## SrZrO3 (Pnma), (010) surface
DD-RSH-CAM, as a correction to r2SCAN+rVV10 results
remark: from the mean of two faces 1.6 eV apart; about 1.6 eV more on a face of like energy
DD-RSH-CAM ionization potential: 6.55 eV
electron affinity χ calculated with DD-RSH-CAM: -0.06 eV

## orthorhombic intermetallic Mn3Pt7 (No. 65)
r²SCAN results
bulk modulus K: 213 GPa

## rhombohedral Al28BC21 (No. 146)
r²SCAN results
heat of formation: -0.15 eV per atom

## orthorhombic strontium lanthanum gallate (No. 19)
HSE06 results
computed minimum vertical gap between the valence and conduction bands: 5.42 eV
computed SOC-corrected band gap: 5.40 eV
D_calc: 5.76 g/cm3
energy above the convex hull of competing phases: 16 meV/atom
expt.: SrLaGaO4 (K2NiF4 type, I4/mmm): density 6.388 g/cm³

## monoclinic iron vanadium selenide FeV2Se4 (No. 12)
r²SCAN results
D_calc: 5.81 g/cm3
energy above the convex hull of competing phases: 38 meV/atom
E_coh: 4.25 eV per atom
DOS at EF: 0.18 per eV per atom

## monoclinic intermetallic HfNb6Mo2 (No. 12), (310) surface
r²SCAN results
remark: on (310), O nearest to Hf and Nb, H to Mo
activation barrier Ea for H2O(ads) dissociation calculated with the r2SCAN functional: 0.22 eV
transition-state energy ETS for dissociative adsorption of H2O (r²SCAN): -0.607 eV

## orthorhombic intermetallic MnFeAl2 (No. 47), (110) surface
r²SCAN results
electron work function: 4.42 eV

## Mg2TeO5 (C2/c)
HSE06 results
computed minimum vertical gap between the valence and conduction bands: 4.56 eV

## LaNi2Si2 (I4/mmm)
GGA-PBEsol results
shear modulus: 64 GPa
E-modulus: 165 GPa

## tetragonal lanthanum molybdenum oxide La2MoO6 (No. 142), (102) surface
r2SCAN+rVV10 results
γ_surf: 0.99 J/m²

## orthorhombic rubidium metatitanate (No. 63)
r2SCAN+rVV10 results
mean atomic volume: 17.1 Å³/atom

## Sc6ZnTe2 (P-62m)
r2SCAN+rVV10 results
D_calc: 4.94 g/cm3
energy above the convex hull of competing phases: 9 meV/atom
E_coh: 4.27 eV per atom
DOS at EF: 0.97 per eV per atom

## rhombohedral strontium iridium silicide Sr2IrSi (No. 160)
r²SCAN results
magnetic moment per atom: 0.00 μB/atom

## Fe7Si4O16 (P-1)
r2SCAN+U results
computed bandgap energy: 0.00 eV

## triclinic SrLa3ReSi5O18 (No. 1)
r²SCAN results
D_calc: 4.37 g/cm3
E_coh: 6.48 eV per atom

## rhombohedral MgZr(SO4)3 (No. 148)
r2SCAN+rVV10 results
mean atomic volume: 14.1 Å³/atom

## Li2Sn3(P2O7)2 (P-1)
HSE06 results
computed bandgap energy: 3.91 eV

## orthorhombic silver zinc gallium oxide AgZn2GaO4 (No. 31), (110) surface
r²SCAN results
γ_surf: 0.80 J/m²

## triclinic cadmium zinc nickel oxide CdZn3Ni36O40 (No. 2)
HSE06 results
remark: the magnetic order is undecided
largest atomic magnetic moment: 1.69 μ_B
volume magnetization μ0M: 0.13 T
min(E_non-FM) − EFM: -91 meV per magnetic atom

## YGG (YGG)
GGA-PBEsol results
computed bandgap energy: 3.53 eV
expt.: optical gap 5.5 eV (295 K, absorption onset)

## monoclinic molybdenum chromium carbide MoCrC (No. 14)
GGA-PBEsol results
heat of formation: -0.15 eV per atom

## breithauptite (NiSb) (P63/mmc)
r²SCAN results
remark: with most of the surface rearranged
⟨γ⟩_Wulff: 0.906 J/m²
surface area fraction of the dominant form on the equilibrium crystal shape: 43 %
flatness of the equilibrium crystal shape: 1
elongation of the equilibrium crystal shape: 1.12
sphericity of the equilibrium crystal shape: 0.95
5 nm particle formation energy: -0.133 eV per atom

## orthorhombic HgZn2Te2S (No. 36)
a search for surface states (r2SCAN+rVV10) results
remark: may differ on a face or cut of like energy
computed extent of unoccupied surface states into the band gap: 0.00 eV
computed in-gap extent of occupied surface states above the bulk VBM: 0.00 eV
computed portion of the bandgap spanned by surface states: 0.00 eV

## hexagonal iron gallium silicide Fe3GaSi2 (No. 191)
r²SCAN results
largest atomic magnetic moment: 2.02 μ_B
volume magnetization μ0M: 0.00 T
magnitude of the spin polarisation P at the Fermi energy: 0.00 %
min(E_non-FM) − EFM: -44 meV per magnetic atom